DFT results

According to SCAN, tetragonal ordered AlSb$_{0.5}$As$_{0.5}$ in P-4m2, #115 has a theoretical width of the largest electronic gap close to E$_{F}$ of 0.991 eV and a theoretical energy of the lowest unoccupied state relative to the highest occupied state of 0.991 eV. According to TPSS, nitrogen substituting for oxygen (site 4 of 4) in trigonal ordered Mg$_{0.25}$Zn$_{0.75}$O in P3m1, #156 (doped with 6.25% nitrogen) has a theoretical width of the largest electronic gap close to E$_{F}$ of 1.084 eV and a theoretical energy of the lowest unoccupied state relative to the highest occupied state of 0.000 eV. In experiments on Mg0.25Zn0.75O (alloy, P63mc), the band gap is 3.83 eV (film, optical absorption). According to GGA-PBEsol, O substituting for N in w-BN in P63mc (1 in 18) has a theoretical width of the largest electronic gap close to E$_{F}$ of 4.949 eV and a theoretical energy of the lowest unoccupied state relative to the highest occupied state of 0.000 eV. In experiments on undoped BN (hexagonal (hBN), P63/mmc), the optical gap is 5.9 eV (electron energy loss spectroscopy). At the r²SCAN level, magnesium substituting for zinc (next to 3 S and 1 Se) in rhombohedral ordered ZnS$_{0.5}$Se$_{0.5}$ in R3m, #160 (substituted fraction x = 1/14) shows a theoretical width of the largest electronic gap close to E$_{F}$ of 2.151 eV and a theoretical energy of the lowest unoccupied state relative to the highest occupied state of 2.151 eV. According to DFT-LDA, a sheet of ordered GaSe$_{0.5}$S$_{0.5}$ has a theoretical width of the largest electronic gap close to E$_{F}$ of 2.118 eV and a theoretical energy of the lowest unoccupied state relative to the highest occupied state of 2.118 eV. At the GGA-PBE level, cadmium substituting for zinc (site 6 of 6) in monoclinic Zn$_{6}$STe$_{5}$ in Cm, #8 (substituted fraction x = 1/18) shows a theoretical width of the largest electronic gap close to E$_{F}$ of 0.749 eV and a theoretical energy of the lowest unoccupied state relative to the highest occupied state of 0.749 eV. At the HSE level, moissanite-6H (SiC) shows a theoretical width of the largest electronic gap close to E$_{F}$ of 2.932 eV and a theoretical energy of the lowest unoccupied state relative to the highest occupied state of 2.932 eV. As measured, it has a band gap of 3.05 eV (6H). At the HSE level, ScGa2AlN4 in P3m1 shows a theoretical width of the largest electronic gap close to E$_{F}$ of 3.572 eV and a theoretical energy of the lowest unoccupied state relative to the highest occupied state of 3.572 eV. According to HSE06@PBE, rhombohedral ordered Ge$_{1.5}$Si$_{1.5}$N$_{4}$ in R3, #146 has a theoretical width of the largest electronic gap close to E$_{F}$ of 4.593 eV and a theoretical energy of the lowest unoccupied state relative to the highest occupied state of 4.593 eV. According to PBEsol0, a neutral silicon vacancy (4-fold site) in rhombohedral OsSi in R3, #146 (+1% biaxial strain in the (111) plane, 32-atom supercell) has a theoretical width of the largest electronic gap close to E$_{F}$ of 0.240 eV and a theoretical energy of the lowest unoccupied state relative to the highest occupied state of 0.000 eV. As measured, undoped OsSi (cubic FeSi type, P213) has a band gap of 0.34 eV (300 K). According to DFT-LDA, a neutral S vacancy (V_S) (site 2 of 4) in TaMo₂ReS₈ in Pmm2, #25 (24-site supercell) has a theoretical width of the largest electronic gap close to E$_{F}$ of 0.384 eV and a theoretical energy of the lowest unoccupied state relative to the highest occupied state of 0.384 eV. According to PBE0, a neutral Ba vacancy (10-fold site) in Ba3TiO5 in I4/mcm (36-atom cell) has a theoretical width of the largest electronic gap close to E$_{F}$ of 4.245 eV, a theoretical energy of the lowest unoccupied state relative to the highest occupied state of 0.000 eV, a net spin magnetization integrated over the cell of 2 μB and a maximum local spin moment of 0.419 μB. At the GGA-PBEsol level, arsenic substituting for selenium in tetragonal ordered CuGa$_{0.5}$Al$_{0.5}$Se$_{2}$ in I-4, #82 (substituted fraction x = 1/16) shows a theoretical width of the largest electronic gap close to E$_{F}$ of 0.633 eV and a theoretical energy of the lowest unoccupied state relative to the highest occupied state of 0.000 eV. Experimentally, undoped CuGa0.5Al0.5Se2 (alloy) has a band gap of 2.21 eV (single crystal, 10 K, from A exciton series, wavelength-modulated reflectivity). At the HSE level, arsenic substituting for tellurium (next to 2 Bi and 1 Sb) in a sheet of BiSbSeTe$_{2}$ (substituted fraction x = 1/8) (remark: doubtful: the moment doesn't fit the electron count, so bands are partly filled on this k-mesh) shows a theoretical width of the largest electronic gap close to E$_{F}$ of 0.941 eV, a theoretical energy of the lowest unoccupied state relative to the highest occupied state of 0.000 eV, a net spin magnetization integrated over the cell of 0.501 μB and a maximum local spin moment of 0.098 μB. At the HSE06@PBE level, trigonal ordered In$_{0.75}$Al$_{0.25}$N in P3m1, #156 shows a theoretical width of the largest electronic gap close to E$_{F}$ of 1.253 eV and a theoretical energy of the lowest unoccupied state relative to the highest occupied state of 1.253 eV. According to PBE+D2, a neutral silicon vacancy (site 3 of 5) in trigonal GeSi$_{5}$ in P3m1, #156 (supercell size: 24 atoms) has a theoretical width of the largest electronic gap close to E$_{F}$ of 0.664 eV and a theoretical energy of the lowest unoccupied state relative to the highest occupied state of 0.664 eV.